DFT results

formula & symmetry & system & theory & remark & formation enthalpy [eV atom⁻¹] & expt. \\
\hline
GaKOS & Pmm2 & - & SevenNet-0 (machine-learned potential) & - & -1.25 & - \\
orthorhombic Cu2GeSe3 & Imm2 & - & PBEsol & - & -0.23 & formation enthalpy = -173.9 kJ/mol (298 K, EMF) \\
HgAsP & R3m & - & SCAN+rVV10 & doubtful: it includes the strain energy of another functional's geometry & 0.07 & - \\
3R-tantalum disulfide & - & - & r²SCAN+D3(BJ) & - & -1.28 & TaS2 (P63/mmc): formation enthalpy = -354 kJ/mol (powder, Kubaschewski's thermochemical tables) \\
BiHgSr & P63mc & - & PBEsol & - & -0.57 & - \\
WTaAs2 & Pmc21 & (1,1) superlattice & rSCAN & doubtful: it includes the strain energy of another functional's geometry & -0.31 & - \\
GaV2C & P63/mmc & - & SCAN & doubtful: it includes the strain energy of another functional's geometry & -0.59 & - \\
Sc4BC & Imma & (1,1) superlattice & PET-MAD-S 1.6 (machine-learned potential) & - & -0.36 & - \\
Ti2ON & P-62m & (2,2) superlattice & r²SCAN & - & -2.25 & - \\
Zr2TeSeS2 & P2/m & 2 + 2 superlattice & vdW-DF3-opt1 & - & -1.42 & - \\
SrHg4As2 & R-3m & - & r²SCAN & - & -0.20 & - \\
Ti2MgZnGa2 & P-3m1 & 2 + 2 superlattice & PET-MAD-S 1.6 (machine-learned potential) & - & -0.26 & - \\
Sn2Ge2SPoTe2 & Cmm2 & (2,2) superlattice & PET-MAD-S 1.6 (machine-learned potential) & - & -0.11 & - \\
Ta2Ti2C3 & C2/m & - & r²SCAN & - & -0.89 & - \\
MnCuNaSe2 & P3m1 & - & SCAN & doubtful: it includes the strain energy of another functional's geometry & -0.76 & - \\
Cd2OTe & I-42d & - & SevenNet-l3i5 (machine-learned potential) & - & -0.66 & - \\